DFT results

We ran rVV10 on monoclinic ordered GeS1.5Se0.5 in Cm and found that its calculated largest Eg near the Fermi energy is 1.128 eV and its calculated E_LUMO − E_HOMO is 1.128 eV.

We ran HSE06 hybrid DFT on phosphorus at the arsenic position (P_As) in triclinic Ag2AlAsS4 in P1 (1/4 substitution) (remark: doubtful: the cells may differ in a second way, such as a distortion that only some of them made, so their differences needn't come from the stated change) and found that its calculated largest Eg near the Fermi energy is 2.118 eV and its calculated E_LUMO − E_HOMO is 2.118 eV.

When neutral interstitial zirconium (Zr_i) in orthorhombic C3Si2Zr in Pmm2 (24-atom supercell) is calculated with r²SCAN0, the calculated largest Eg near the Fermi energy is 0.863 eV and the calculated E_LUMO − E_HOMO is 0.863 eV.

We ran HSE06 hybrid DFT on zinc at the aluminum position (Zn_Al) (site 1 of 2) in triclinic Al3Ga4Sb7 in P1 (1/6 substitution) and found that its calculated largest Eg near the Fermi energy is 1.045 eV and its calculated E_LUMO − E_HOMO is 0.000 eV.

We ran HSEsol on a neutral oxygen monovacancy (V_O) in tetragonal strontium tellurate in I41/a (24-atom supercell) and found that its calculated largest Eg near the Fermi energy is 3.676 eV and its calculated E_LUMO − E_HOMO is 3.676 eV.

When tungsten at the lanthanum position (W_La) in rhombohedral lanthanum gallate (1/6 substitution) is calculated with HSEsol, the calculated largest Eg near the Fermi energy is 2.183 eV, the calculated E_LUMO − E_HOMO is 2.068 eV, the total magnetization of the cell is 3 μB and the maximum local spin moment is 2.271 μB. When undoped LaGaO3 (orthorhombic perovskite, Pnma) is measured, the band gap is 4.4 eV.

We ran mBEEF on Sc substituting for Ga in InGaZnO4 in R3m (1 in 7) and found that its calculated largest Eg near the Fermi energy is 2.060 eV and its calculated E_LUMO − E_HOMO is 2.060 eV. In experiments on undoped InGaZnO4 (R-3m), the band gap is 3.27 eV (powder, optical gap).

When titanium at the zirconium position (Ti_Zr) in orthorhombic ordered ZrBr2.5Cl0.5 in Amm2 (1/8 substitution) is calculated with vdW-DF2 (remark: doubtful: the moment doesn't fit the electron count, so bands are partly filled on this k-mesh), the calculated largest Eg near the Fermi energy is 0.878 eV and the calculated E_LUMO − E_HOMO is 0.000 eV.

We ran rVV10 on trigonal HfPt2S3Se3 in P3m1 and found that its calculated largest Eg near the Fermi energy is 0.207 eV and its calculated E_LUMO − E_HOMO is 0.207 eV.

We ran r2SCAN meta-GGA on Te substituting for S in wurtzite ZnS in P63mc (5.56% Te) and found that its calculated largest Eg near the Fermi energy is 2.510 eV and its calculated E_LUMO − E_HOMO is 2.510 eV. As measured, undoped ZnS (2H, P63mc) has a band gap of 3.91 eV (2 K, gap at Gamma).

When tellurium at the silver position (Te_Ag) in chalcopyrite silver thiogallate in I-42d (doped with 10% tellurium) is calculated with RS-DDH, the calculated largest Eg near the Fermi energy is 1.403 eV, the calculated E_LUMO − E_HOMO is 1.403 eV, the total magnetization of the cell is 1 μB and the maximum local spin moment is 0.379 μB. In the lab, undoped AgGaS2 (I-42d) shows a band gap of 2.7 eV (77 K, photoluminescence excitation).

When a neutral sulfur monovacancy (V_S) in orthorhombic Ag2BaGeS4 in I222 (32-atom supercell) is calculated with HSE06 hybrid DFT, the calculated largest Eg near the Fermi energy is 2.016 eV and the calculated E_LUMO − E_HOMO is 2.016 eV. In experiments on undoped Ag2BaGeS4 (I-42m), the band gap is 2.02 eV (powder, UV-Vis-NIR diffuse reflectance).

When zinc at the sulfur position (Zn_S) (site 2 of 3) in monoclinic pentavanadium octasulfide in C2/m (1/16 substitution) is calculated with HSE06 hybrid DFT, the calculated largest Eg near the Fermi energy is 0.354 eV, the calculated E_LUMO − E_HOMO is 0.354 eV, the total magnetization of the cell is 20 μB and the maximum local spin moment is 2.270 μB.

When tellurium at the bromine position (Te_Br) (next to 2 Ca and 1 Mn) in a sheet of Br6Ca2Mn (1/18 substitution) is calculated with HSE06 hybrid DFT, the calculated largest Eg near the Fermi energy is 2.419 eV, the calculated E_LUMO − E_HOMO is 1.165 eV, the total magnetization of the cell is 14 μB and the maximum local spin moment is 4.585 μB.

We ran PBEsol0 on bismuth at the arsenic position (Bi_As) in tetragonal AsSr2 in I4/mmm (1/10 substitution) (remark: doubtful) and found that its calculated largest Eg near the Fermi energy is 0.398 eV and its calculated E_LUMO − E_HOMO is 0.398 eV.

We ran CAM-B3LYP on a neutral oxygen monovacancy (V_O) (next to 1 Ge) in monoclinic AlGeLaO5 in C2/c (48-atom supercell) and found that its calculated largest Eg near the Fermi energy is 7.825 eV and its calculated E_LUMO − E_HOMO is 7.825 eV.

When a neutral S vacancy (next to 1 Cd and 3 Zn) in Cd2Zn3S3Se2 in Cm (30-atom cell) is calculated with HSE06 hybrid DFT, the calculated largest Eg near the Fermi energy is 1.970 eV and the calculated E_LUMO − E_HOMO is 1.970 eV.

We ran RS-DDH on gallium at the aluminum position (Ga_Al) in cubic double perovskite strontium aluminum tantalate (1/4 substitution) and found that its calculated largest Eg near the Fermi energy is 6.052 eV and its calculated E_LUMO − E_HOMO is 6.052 eV.

We ran HSE06 hybrid DFT on Mg substituting for Cu in BeCu2I4 in I-42m (1 in 10) and found that its calculated largest Eg near the Fermi energy is 2.679 eV, its calculated E_LUMO − E_HOMO is 0.588 eV, its total magnetization of the cell is 1 μB and its maximum local spin moment is 0.413 μB.

We ran HSE06 hybrid DFT on a neutral sulfur monovacancy (V_S) (site 1 of 5) in monoclinic S5SeZn6 in Cm (36-atom supercell) and found that its calculated largest Eg near the Fermi energy is 2.485 eV and its calculated E_LUMO − E_HOMO is 2.485 eV.

We ran TASK on cadmium at the gallium position (Cd_Ga) (site 4 of 6) in trigonal AsGa3P2 in P3m1 (1/18 substitution) and found that its calculated largest Eg near the Fermi energy is 1.571 eV and its calculated E_LUMO − E_HOMO is 0.000 eV.

We ran HSE06 hybrid DFT on indium at the aluminum position (In_Al) in orthorhombic ordered Ga0.75Al0.25P in C2221 (1/8 substitution) and found that its calculated largest Eg near the Fermi energy is 2.287 eV and its calculated E_LUMO − E_HOMO is 2.287 eV.

We ran r²SCAN+D3(BJ) on roquesite (copper indium sulfide) and found that its calculated largest Eg near the Fermi energy is 0.406 eV and its calculated E_LUMO − E_HOMO is 0.406 eV. Experiment gives it a band gap of 1.5 eV (tetragonal, direct).

When Cd2HgZnS4 in P-4m2 is calculated with DFT (PBEsol), the calculated largest Eg near the Fermi energy is 0.663 eV and the calculated E_LUMO − E_HOMO is 0.663 eV.